First-principles data

According to PBEsol0, LaIn2BiSe4 in P2/m has a calculated band gap of 0.9 eV. According to GLLB-SC, MgCd3SeSTe2 in Cm has a calculated band gap of 1.8 eV. According to PBEsol, a (11-20) slab of Sc2TeSe in P-6m2 (film 9.7 angstroms in thickness) has a calculated band gap of 0.0 eV. According to vdW-DF3-opt1, a (100) slab of Y2ZrP3 in I4/mmm (film 9.7 angstroms in thickness) has a calculated band gap of 0.0 eV. At the r²SCAN level, a (100) slab of BaMgGaSn2 in I-4m2 (film 7.0 angstroms in thickness) shows a calculated band gap of 0.0 eV. At the r²SCAN level, a (101) slab of Ta4W5 in I4/mmm (film 6.1 angstroms in thickness) shows a calculated band gap of 0.0 eV. According to HISS, a (100) slab of CdHgZnS3 in P2_1 (film 18.1 angstroms in thickness) has a calculated band gap of 2.6 eV. At the r²SCAN level, a slab model of the (001) surface of ScTiIr (thickness t ≈ 8 Å (ordered-cell indices)) shows a calculated band gap of 0.0 eV. According to HSE06, Rb2ZrCl6 in I4/m has a calculated band gap of 5.1 eV. At the HSE12s level, AuCu2Sn3 in P-3m1 shows a calculated band gap of 0.0 eV. At the PBEsol level, the (11-20) surface of LaAuAs in P63/mmc (6.6 Å film) shows a calculated band gap of 0.0 eV. At the r²SCAN level, an atomically thin sheet of PdSnS4 in P2/m (N = 2 layers) shows a calculated band gap of 1.0 eV. At the HSE03 level, a (100) slab of YPt2Cu in I4/mmm (film 4.1 angstroms in thickness) shows a calculated band gap of 0.0 eV. At the HISS+SOC level, a (11-20) slab of LaAlSi2 in P-3m1 (film 6.2 angstroms in thickness) shows a calculated band gap of 0.0 eV. According to LDA, Po in Pm-3m has a calculated band gap of 0.0 eV. As measured, it has a band gap of 0 eV (metallic, no gap). According to HSEsol, a (100) slab of LaAg2Si2 in I4/mmm (film 4.3 angstroms in thickness) has a calculated band gap of 0.0 eV. According to HSE06, KNaEuNbO5 in P4/nmm has a calculated band gap of 3.6 eV. At the HSE06 level, a (110) slab of Cr3CAs in Cmcm (film 8.4 angstroms in thickness) (remark: not the ground state) shows a calculated band gap of 0.0 eV. According to HSE06, CdHgZn6Se8 in Cm has a calculated band gap of 1.5 eV. According to LDA, alpha-MgCl2 has a calculated band gap of 5.3 eV. In experiments on it, the band gap is 9.2 eV. At the HSE06 level, a slab model of the (010) surface of HCdOF (around 11 Å in thickness, indices relative to the ordered structure's axes, outermost F exchanged for Br) shows a calculated band gap of 2.5 eV. According to HSE06, a (11-20) slab of Mn4GaC2As in P-6m2 (film 7.3 angstroms in thickness) has a calculated band gap of 0.0 eV. According to HSE06@PBE, a (001) slab of B1 NaCl (film 14.0 angstroms in thickness) has a calculated band gap of 6.4 eV. Experiment gives bulk NaCl (Fm-3m) a band gap of 8.97 eV. According to PBEsol, the (001) surface of ZnAs2 in P21/c (11.7 Å film) has a calculated band gap of 0.3 eV. In the lab, bulk ZnAs2 (P21/c) shows a band gap of 0.9 eV (298 K). At the PBEsol level, a (001) slab of rutile-type SiO2 (film 9.4 angstroms in thickness) shows a calculated band gap of 2.4 eV. Measurements on bulk SiO2 (P42/mnm) find an optical gap of 8.75 eV (single crystal, 290 K, optical absorption threshold). At the HSE06 level, Ti7Ni6 in R-3m shows a calculated band gap of 0.0 eV. At the HSE06+D3(BJ) level, Ta4C2Se3S in Pm shows a calculated band gap of 0.0 eV. At the MS-PBEl level, NiAg2Cu2Ir2 in Cm shows a calculated band gap of 0.0 eV. According to HSE06, a (010) slab of CsTlTeSe2 in C2/m (film 10.7 angstroms in thickness) has a calculated band gap of 1.6 eV. According to HSE06, a (100) slab of Co2Ni8Zn in C2/m (film 18.2 angstroms in thickness) has a calculated band gap of 0.0 eV. According to HSE12s, BaIrO5 in P-1 has a calculated band gap of 0.0 eV. According to HSE06, Zr2TiPdNi3P4 in Pm has a calculated band gap of 0.0 eV.